First-principles data

Q: What does hybrid DFT (HSE06) give for P-site Ge (Ge_{P}) (site 2 of 5) in monoclinic Al5InP5Sb (space group Cm, No. 8) (1/15 substitution)?
A: The calculated largest energy gap near the Fermi level is 0.945 eV and the calculated HOMO-LUMO gap is 0.000 eV.

Q: What does r²SCANh give for a neutral In vacancy (site 1 of 2) in InGaN2 (space group Cc) (32-atom cell)?
A: The calculated largest energy gap near the Fermi level is 0.781 eV, the calculated HOMO-LUMO gap is 0.781 eV, the total magnetic moment per cell is 3 μB and the maximum local spin moment is 0.708 μB.
Measurements on In0.5Ga0.5N (alloy, wurtzite, P63mc) find a band gap of 1.75 eV (film, 295 K, optical absorption).

Q: What does HISS give for a neutral vacant S site (Va_{S}) (site 3 of 3) in trigonal Ga4In4S3Se5 (space group P3m1, No. 156) (48-atom supercell)?
A: The calculated largest energy gap near the Fermi level is 1.569 eV and the calculated HOMO-LUMO gap is 1.569 eV.

Task: estimate the hybrid DFT (HSE06) result for a neutral H interstitial in Sn2Se3 (space group Cc) (30-atom cell).
Answer: calculated largest energy gap near the Fermi level 1.048 eV and calculated HOMO-LUMO gap 0.000 eV